Benchmark for calcite-type CrBO3

Lattice constant a. Measurements give 4.573 Å (diffraction). Calculations give 4.647 Å with PBE+U, 4.587 Å with r2SCAN and 4.568 Å with PBEsol.